Computed values

CuNi (C2/m) by EAM (force field) => average volume per atom 11.3 Å³/atom
CuK₄RbSb₂ (R-3m) by PBEsol+D3 => hole effective mass (harmonic mean over directions) 0.818 m_e
Zn₃Si (Pmmm) by DFT-PBEsol => K0 90 GPa
Ti₂W₂S₇Se (P3m1), +3% biaxial strain in the (0001) plane by HSE06+D3(BJ) => density of states within about 0.4 eV of the Fermi energy 0.203 states/eV per atom, strain energy 26.35 meV per atom, mean biaxial stress (tension positive) 7.598 GPa
NiIrFeV (P-1) by DFT-r2SCAN (remark: doubtful) => density of states within about 0.4 eV of the Fermi energy 0.528 states/eV per atom, spin polarisation in the vicinity of the Fermi level -57.02 %, maximum local spin moment 2.825 μB
Mn₃Mg₃Se₄Te₂ (P3m1) by DFT-r2SCAN (remark: not the ground state) => formation energy -1.05 eV atom⁻¹
CoMn (P-6m2) by OFR2 => calculated VBM–CBM gap 0.00 eV
AlAuCa (P-62m) by DFT-r2SCAN => average volume per atom 21.3 Å³/atom
BiAgLi₂S₄ (I-42m) by DFT-r2SCAN (remark: doubtful) => static relative permittivity 11.9
Bi2ScAlO6 (R3), -0.75% biaxial strain in the (0001) plane by r2SCAN+D3(BJ) (remark: without LO-TO splitting) => top zone-centre optical mode 734 cm^-1
L21 AlCo₂Ta, -2.25% uniaxial strain along [110], other dimensions held by mBEEF => density of states within about 0.2 eV of the Fermi energy 0.203 states/eV per atom, average electron speed at the Fermi level 4.915 10⁵ m/s, spin polarisation in the vicinity of the Fermi level 100 %, maximum local spin moment 1.133 μB, strain energy 8.258 meV per atom, uniaxial stress σ (positive in tension) -9.364 GPa; vs observed: unstrained AlCo2Ta (Fm-3m): ordered moment = 0.75 μB (for Co)
CdLiAs (P6₃mc) by DFT-PBEsol => K0 49 GPa
OsBeSi (I4mm) by LAK => formation energy -0.50 eV atom⁻¹
Y₂MgF₈ (C2/m), +3% uniaxial strain along [010], other dimensions held by DFT-r2SCAN => static relative permittivity 9.0
Zn₄SSe₃ (Cm) by DFT-r2SCAN => formation energy -0.88 eV atom⁻¹
Sc₂SeS₂ (Fdd2) by PET-MAD-S 1.6 (machine-learned potential) => isotropic aggregate VS 3.373 km s⁻¹, Debye temperature derived from elastic moduli 394.4 K
CoNb₂ (I4/mcm) by DFT-HSE06 => average volume per atom 15.2 Å³/atom
GaB₃Sb₂As₂ (Cm), -1% uniaxial strain along [010] by DFT-r2SCAN (remark: doubtful: differences from other cells or methods may come from unequal k-meshes, smearings or other settings; without LO-TO splitting) => top zone-centre optical mode 620 cm^-1
K2InCoO4 (Cm) by HLE17 => magnetic moment per atom 0.00 μB per atom
Sc3AuGa3Si2 (P-62m) by PET-OMat-S (machine-learned potential) (remark: without LO-TO splitting) => top zone-centre optical mode 297 cm^-1
NbLi₂AsO₆ (R-3) by DFT-PBEsol => frequency of the lowest Γ-point optical mode (negative values denote imaginary frequencies) 85.95 cm^-1, mean clamped-ion dielectric constant 5.288, directionally averaged long-wavelength refractive index 2.300, birefringence (ne − no) 0.026
Sn₃TeSe₅ (R3) by DFT (LDA) => K0 36 GPa
NbTlO₄ (Pnc2) by DFT-r2SCAN (remark: without LO-TO splitting) => top zone-centre optical mode 823 cm^-1
D03 Fe3Ga (Fm-3m), at 4 GPa by DFT-HSE06 => magnetic moment per atom 2.17 μB per atom
Zn₃Mg₃S₂Se₂Te₂ (P1) by DFT-r2SCAN (remark: doubtful) => hole effective mass (harmonic mean over directions) 0.656 m_e
ZnO2 (Pa-3) by GW (G₀W₀@HSE06) (remark: doubtful: the k-points may have missed a band edge, or a crossing of bands) => calculated VBM–CBM gap 5.64 eV; vs observed: ZnO2 (Pa-3): band gap = 4.6 eV (nanostructure, optical absorption)
Sn₂NaKCl₆ (R3) by SG4 (remark: doubtful: it includes the strain energy of another functional's geometry) => formation energy -1.31 eV atom⁻¹
Sc₃Se₂S (Immm), +2% uniaxial strain along [001] by HSE12s => calculated VBM–CBM gap 0.00 eV
AlAgZr₂ (P4/mmm), +1.5% uniaxial strain along [110], other dimensions held by PET-OMAD-S (machine-learned potential) => strain energy 2.111 meV per atom, uniaxial stress σ (positive in tension) 2.465 GPa
RuV₂ (P-3m1) by DFT-r2SCAN => average volume per atom 13.2 Å³/atom
CdMoN2 (P63/mmc) by WC => density of states within about 0.2 eV of the Fermi energy 0.119 states/eV per atom
YRh (P63/mmc) by HSE03 => calculated VBM–CBM gap 0.00 eV